When In2BPAs2 in I-4m2 is calculated with SevenNet-0 (machine-learned potential), the shear modulus (VRH average) is 11.10 GPa, the Young's modulus (Voigt–Reuss–Hill average) is 31.33 GPa, the elastic stiffness constant C11 is 83.25 GPa, the elastic stiffness constant C12 is 35.77 GPa, the elastic stiffness constant C13 is 48.83 GPa and the elastic stiffness constant C33 is 101.1 GPa.
When CdHg3S4 in P-43m is calculated with PET-OMAD-S (machine-learned potential), the shear modulus (VRH average) is 15.06 GPa, the Young's modulus (Voigt–Reuss–Hill average) is 41.64 GPa, the Γ-point frequency of the computational cell's topmost phonon branch is 274.8 cm-1, the ΔH_mix relative to HgS (F-43m) and CdS (F-43m) is 2.313 meV/atom, the ν_VRH is 0.382 and the longitudinal sound speed in the polycrystalline material is 3.373 km/s.
We ran DFT (LDA) on rock-salt CaSe and found that its shear modulus (VRH average) is 37.88 GPa, its Young's modulus (Voigt–Reuss–Hill average) is 93.19 GPa, its elastic stiffness constant C11 is 133.5 GPa, its elastic stiffness constant C12 is 19.59 GPa and its elastic stiffness constant C44 is 28.66 GPa.
When hexagonal La2O2S is calculated with PET-OMAD-S (machine-learned potential), the shear modulus (VRH average) is 41.95 GPa, the Young's modulus (Voigt–Reuss–Hill average) is 109.5 GPa, the ν_VRH is 0.305, the longitudinal sound speed in the polycrystalline material is 5.085 km/s, the polycrystalline transverse sound velocity is 2.692 km/s and the Debye temperature derived from elastic moduli is 332.2 K.
We ran PET-OMAD-S (machine-learned potential) on Br3ClH4Sr4 in I4mm and found that its shear modulus (VRH average) is 21.49 GPa, its Young's modulus (Voigt–Reuss–Hill average) is 54.04 GPa, its Γ-point frequency of the computational cell's topmost phonon branch is 948.7 cm-1, its ΔH_mix relative to SrHCl (P4/nmm) and SrHBr (P4/nmm) is 4.967 meV/atom, its ν_VRH is 0.258 and its longitudinal sound speed in the polycrystalline material is 3.920 km/s.
When wurtzite GaN is calculated with DFT-PBEsol, the shear modulus (VRH average) is 106.9 GPa, the Young's modulus (Voigt–Reuss–Hill average) is 270.1 GPa, the elastic stiffness constant C11 is 345.3 GPa, the elastic stiffness constant C12 is 129.8 GPa and the elastic stiffness constant C13 is 94.19 GPa. When GaN (P63mc) is measured, the shear modulus is 118 GPa, the Young's modulus is 294 GPa, the C11 is 390 GPa (wurtzite), the C12 is 145 GPa (wurtzite, single crystal, bulk) and the C13 is 110 GPa (wurtzite, 298 K).
We ran PET-OMAD-S (machine-learned potential) on CsH4K3 in Pm-3m and found that its shear modulus (VRH average) is 8.22 GPa, its Young's modulus (Voigt–Reuss–Hill average) is 18.34 GPa, its Γ-point frequency of the computational cell's topmost phonon branch is 713.5 cm-1, its ΔH_mix relative to KH (Fm-3m) and CsH (Fm-3m) is 28.99 meV/atom, its ν_VRH is 0.115 and its longitudinal sound speed in the polycrystalline material is 2.978 km/s.
We ran DFT-PBEsol on tetragonal O4PY and found that its shear modulus (VRH average) is 63.90 GPa, its Young's modulus (Voigt–Reuss–Hill average) is 167.4 GPa, its elastic stiffness constant C11 is 271.1 GPa, its elastic stiffness constant C12 is 31.24 GPa, its elastic stiffness constant C13 is 97.66 GPa and its elastic stiffness constant C33 is 364.2 GPa.
When InN4Sc3 in I4/mmm is calculated with DFT-PBEsol, the shear modulus (VRH average) is 138.7 GPa, the Young's modulus (Voigt–Reuss–Hill average) is 339.1 GPa, the elastic stiffness constant C11 is 369.6 GPa, the elastic stiffness constant C12 is 119.9 GPa and the elastic stiffness constant C13 is 122.2 GPa.
We ran DFT-PBEsol on InN2Sc in R-3m (-2.4% (10-10) biaxial strain) and found that its shear modulus (VRH average) is 124.8 GPa, its Young's modulus (Voigt–Reuss–Hill average) is 315.9 GPa, its total energy per atom referenced to zero strain is 18.67 meV/atom, its direction-averaged in-plane stress σ_ip (positive for tension) is -10.89 GPa and its ν_VRH is 0.266.
When Na2BeO2 in I4/mmm is calculated with SevenNet-l3i5 (machine-learned potential), the shear modulus (VRH average) is 22.69 GPa, the Young's modulus (Voigt–Reuss–Hill average) is 58.74 GPa, the elastic stiffness constant C11 is 79.49 GPa, the elastic stiffness constant C12 is 17.15 GPa, the elastic stiffness constant C13 is 24.05 GPa and the elastic stiffness constant C33 is 163.9 GPa.
When zinc-blende GaSb in F-43m (at 2 GPa) is calculated with PET-OMAD-S (machine-learned potential), the shear modulus (VRH average) is 26.17 GPa, the Young's modulus (Voigt–Reuss–Hill average) is 68.16 GPa, the elastic stiffness constant C11 is 79.55 GPa, the elastic stiffness constant C12 is 46.24 GPa, the elastic stiffness constant C44 is 35.45 GPa and the ν_VRH is 0.302. Experiment gives GaSb (F-43m) at ambient pressure a shear modulus of 34 GPa (polycrystal, 298 K), a C11 of 88.4 GPa (at 298 K, from ultrasonic wave velocities) and a C12 of 40.33 GPa (298 K, ultrasonic wave velocities). Experiment gives GaSb (ZnS type, F-43m) at ambient pressure a C44 of 43.2 GPa (single crystal, adiabatic). Experiment gives GaSb (sphalerite, F-43m) at ambient pressure a Young's modulus of 76 GPa. Experiment gives GaSb (zincblende, F-43m) at ambient pressure a Poisson's ratio of 0.31.